{"compound": "RbNiBr3", "space_group": "P63/mmc", "system": "(10-10) surface, 18.8 Å film", "method": "optPBE-vdW", "remark": "not the ground state", "ionization potential (IP) [eV]": 5.10}
{"compound": "cubic InZnNiTi", "space_group": "F-43m", "system": "(110) surface, slab thickness = 8.7 Å", "method": "MVS", "ionization potential (IP) [eV]": 4.67}
{"compound": "triclinic NbSe2Cl2", "space_group": "P-1", "system": "nanosheet, N = 2 layers", "method": "rVV10", "ionization potential (IP) [eV]": 5.32}
{"compound": "triclinic AuSbS2", "space_group": "P-1", "system": "(010) surface, slab thickness = 11.6 Å", "method": "MGGAC", "ionization potential (IP) [eV]": 5.67}
{"compound": "InAl4P5", "space_group": "I-4", "system": "(100) surface, 13.1 Å film", "method": "AM05", "ionization potential (IP) [eV]": 4.96}
{"compound": "CsVSe2", "space_group": "C2/c", "system": "(001) surface, 10.6 Å film", "method": "r2SCAN+rVV10", "ionization potential (IP) [eV]": 3.99}
{"compound": "InCaBr3", "system": "(010)-oriented slab, thickness ≈ 14 Å, Ag substituted for the outermost In", "method": "HISS+SOC", "ionization potential (IP) [eV]": 6.78}
{"compound": "monoclinic BiLaO3", "space_group": "P21/c", "system": "(010) surface, slab thickness = 12.7 Å", "method": "HSE06", "remark": "doubtful: the cells may differ in a second way, such as a distortion that only some of them made, so their differences needn't come from the stated change", "ionization potential (IP) [eV]": 5.38}
{"compound": "monoclinic Sn2PbK2Se4", "space_group": "C2/m", "system": "(010) surface, slab thickness = 6.2 Å", "method": "GGA-PBEsol", "ionization potential (IP) [eV]": 4.37}
{"compound": "tetragonal BiSO", "space_group": "I4/mmm", "system": "(100) surface, slab thickness = 7.8 Å", "method": "SOGGA", "ionization potential (IP) [eV]": 4.52}
{"compound": "SnTiZrS6", "system": "nanosheet", "method": "HSE06", "ionization potential (IP) [eV]": 7.01}
{"compound": "monoclinic VMg2I6", "space_group": "C2/m", "system": "nanosheet, N = 2 layers", "method": "r2SCAN+D3(BJ)", "ionization potential (IP) [eV]": 5.39}
{"compound": "monoclinic Sn3Zr2S7Se3", "space_group": "Cm", "system": "nanosheet, 1 monolayer", "method": "rVV10", "ionization potential (IP) [eV]": 6.35}
{"compound": "orthorhombic SrO2 (strontium dioxide)", "space_group": "Cmcm", "system": "(100) surface, slab thickness = 7.7 Å", "method": "LDA", "ionization potential (IP) [eV]": 3.95}
{"compound": "trigonal ScY3C2Se2", "space_group": "P3m1", "system": "(11-20) surface, slab thickness = 7.3 Å", "method": "HSE06", "ionization potential (IP) [eV]": 4.06}
{"compound": "monoclinic CaV2O6 (calcium metavanadate)", "space_group": "C2/c", "system": "(001) surface, slab thickness = 8.3 Å", "method": "MS-PBEl", "ionization potential (IP) [eV]": 6.80}
{"compound": "GeS", "space_group": "P63mc", "system": "sheet, 3 layers", "method": "rev-vdW-DF2", "remark": "doubtful", "ionization potential (IP) [eV]": 6.33, "expt.": "GeS (orthorhombic (GeS-type, Pnma)): ionisation energy 5.7 eV (photoemission)"}
{"compound": "MgMnBi2S4Cl2", "space_group": "C2/m", "system": "(010) surface, 3.8 Å film", "method": "r²SCAN", "remark": "not the ground state", "ionization potential (IP) [eV]": 5.83}
{"compound": "trigonal CoLaPoO6", "space_group": "P312", "system": "(11-20) surface, slab thickness = 10.4 Å", "method": "r²SCAN", "ionization potential (IP) [eV]": 5.97}
{"compound": "CsPbTlCl6", "space_group": "P312", "system": "(11-20) surface, 10.8 Å film", "method": "r²SCAN", "ionization potential (IP) [eV]": 7.38}
{"compound": "monoclinic AmI2 (americium diiodide)", "space_group": "P21/c", "system": "(001) surface, slab thickness = 7.6 Å", "method": "r²SCAN", "ionization potential (IP) [eV]": 4.33}
{"compound": "Ge2PtS2Te2", "space_group": "C2/m", "system": "sheet, 2 layers", "method": "LDA", "ionization potential (IP) [eV]": 5.73}
{"compound": "InGaP2", "space_group": "P3m1", "system": "(11-20) surface, 6.0 Å film", "method": "HSE06@PBE", "ionization potential (IP) [eV]": 5.95}
{"compound": "triclinic In2SiS2Se", "space_group": "P-1", "system": "nanosheet, 1 monolayer", "method": "LDA", "ionization potential (IP) [eV]": 5.16}